DFT (r2SCAN) gives ThCN (C2/m, no. 12) ((100) in-plane biaxial strain of -2%) a softest optical mode frequency at q = 0 (negative if unstable) of 92.78 cm⁻¹, an average high-frequency dielectric constant of 6.663 and a directionally averaged long-wavelength refractive index of 2.581.
PET-OMAD-S (machine-learned potential) gives TaS4 (P4/mcc, no. 124) a softest optical mode frequency at q = 0 (negative if unstable) of 93.15 cm⁻¹.
DFT (PBE) predicts that Zr3HfO8 (Pmm2, no. 25) ((010) in-plane biaxial strain of +1%) has a softest optical mode frequency at q = 0 (negative if unstable) of -40.02 cm⁻¹.
DFT-LDA gives a sheet of ScSbSe2Te a softest optical mode frequency at q = 0 (negative if unstable) of 53.04 cm⁻¹.
WC predicts that HfSi (Cmmm) has a softest optical mode frequency at q = 0 (negative if unstable) of 84.17 cm⁻¹.
rev-vdW-DF2 gives BAs (P6_3/mmc, no. 194) (+4.5% strain along [11-20], no Poisson relaxation) a softest optical mode frequency at q = 0 (negative if unstable) of 29.97 cm⁻¹.
SevenNet-l3i5 (machine-learned potential) predicts that Ba3TaTi2O9 (P4/mmm) has a softest optical mode frequency at q = 0 (negative if unstable) of 60.97 cm⁻¹.
MACE-MPA-0 (machine-learned potential) gives B20 CoSi (+2% [001] uniaxial strain) a softest optical mode frequency at q = 0 (negative if unstable) of 165.8 cm⁻¹.
MACE-MPA-0 (machine-learned potential) gives CSi3O8 (P3m1, no. 156) a softest optical mode frequency at q = 0 (negative if unstable) of -202.5 cm⁻¹.
SevenNet-l3i5 (machine-learned potential) gives ZnP4 (P21/c) a softest optical mode frequency at q = 0 (negative if unstable) of -81.89 cm⁻¹.
DFT (PBE) predicts that HfTiSr2O6 (I4/m, no. 87) has a softest optical mode frequency at q = 0 (negative if unstable) of -33.30 cm⁻¹.
PET-MAD-S 1.6 (machine-learned potential) gives ZnMgO2 (P-3m1, no. 164) a softest optical mode frequency at q = 0 (negative if unstable) of 84.86 cm⁻¹.
DFT (r2SCAN) gives dhcp Al (external pressure of 6 GPa) a softest optical mode frequency at q = 0 (negative if unstable) of 113.0 cm⁻¹.
PET-MAD-S 1.6 (machine-learned potential) gives PbSnP2 (P-6m2) a softest optical mode frequency at q = 0 (negative if unstable) of -93.42 cm⁻¹.
MACE-MPA-0 (machine-learned potential) predicts that NiPdCo5 (Cm, no. 8) has a softest optical mode frequency at q = 0 (negative if unstable) of 116.0 cm⁻¹.
DFT-LDA predicts that hexagonal close-packed Cd has a softest optical mode frequency at q = 0 (negative if unstable) of 42.44 cm⁻¹.
PET-MAD-S 1.6 (machine-learned potential) predicts that Zn2BaCTe (P3m1, no. 156) has a softest optical mode frequency at q = 0 (negative if unstable) of 65.98 cm⁻¹.
DFT (PBEsol) predicts that Cr3TiO6 (R3, no. 146) has a softest optical mode frequency at q = 0 (negative if unstable) of 194.0 cm⁻¹.
rVV10 predicts that a sheet of GeSb2Se2Te2 (uniaxially strained by -0.75% along a shortest lattice vector) has a softest optical mode frequency at q = 0 (negative if unstable) of 28.36 cm⁻¹.
PET-OMAD-S (machine-learned potential) predicts that Mg2Sb (Fm-3m) has a softest optical mode frequency at q = 0 (negative if unstable) of 167.6 cm⁻¹.
DFT (PBEsol) predicts that δ-TiCu (P4/mmm) (+3.6% uniaxial strain along [100], other dimensions held) has a softest optical mode frequency at q = 0 (negative if unstable) of 192.0 cm⁻¹.
DFT (PBE) gives beta-Si3N4 (P6_3/m, no. 176) (relaxed from P63/m) a softest optical mode frequency at q = 0 (negative if unstable) of 176.4 cm⁻¹ and an average high-frequency dielectric constant of 4.281. Experimentally, it has an electronic permittivity of 4.
MACE-MPA-0 (machine-learned potential) predicts that SnGeSi2O8 (Imm2, no. 44) has a softest optical mode frequency at q = 0 (negative if unstable) of 69.56 cm⁻¹.
MACE-MPA-0+D3(BJ) (machine-learned potential) predicts that trigonal Se (P3221) (-3.6% biaxial strain in the (0001) plane) (remark: doubtful: it relaxed to a cell whose proportions differ from the given one's by over 8%) has a softest optical mode frequency at q = 0 (negative if unstable) of 87.56 cm⁻¹.
PET-MAD-S 1.6 (machine-learned potential) gives ZrTa2 (I4/mmm) (+1.5% uniaxial strain along [001]) a softest optical mode frequency at q = 0 (negative if unstable) of 123.7 cm⁻¹.
DFT (PBE) gives ZnMgSe2 (P3m1, no. 156) ((0001) in-plane biaxial strain of +0.8%) a softest optical mode frequency at q = 0 (negative if unstable) of 53.44 cm⁻¹ and an average high-frequency dielectric constant of 5.888.
PET-OMat-S (machine-learned potential) gives Fe2GaP (P21) a softest optical mode frequency at q = 0 (negative if unstable) of 138.3 cm⁻¹.
DFT (PBEsol) predicts that InAgRbCsF6 (F-43m, no. 216) has a softest optical mode frequency at q = 0 (negative if unstable) of -85.30 cm⁻¹.
PET-OMat-S (machine-learned potential) gives AlInSb2 (R3m, no. 160) ([11-20], [0001] shear strain component = +6.75%) a softest optical mode frequency at q = 0 (negative if unstable) of 37.17 cm⁻¹.
PET-OMat-S (machine-learned potential) gives hexagonal diamond Sn (P6_3/mmc, no. 194) ((11-20) in-plane biaxial strain of -1%) a softest optical mode frequency at q = 0 (negative if unstable) of 29.32 cm⁻¹.
SevenNet-0 (machine-learned potential) predicts that CrVLa2O6 (P4/mmm, no. 123) has a softest optical mode frequency at q = 0 (negative if unstable) of -86.24 cm⁻¹.
revPBE predicts that MnSe (P6_3/mmc, no. 194) (external pressure of 8 GPa) (remark: not the ground state; doubtful) has a softest optical mode frequency at q = 0 (negative if unstable) of 150.2 cm⁻¹.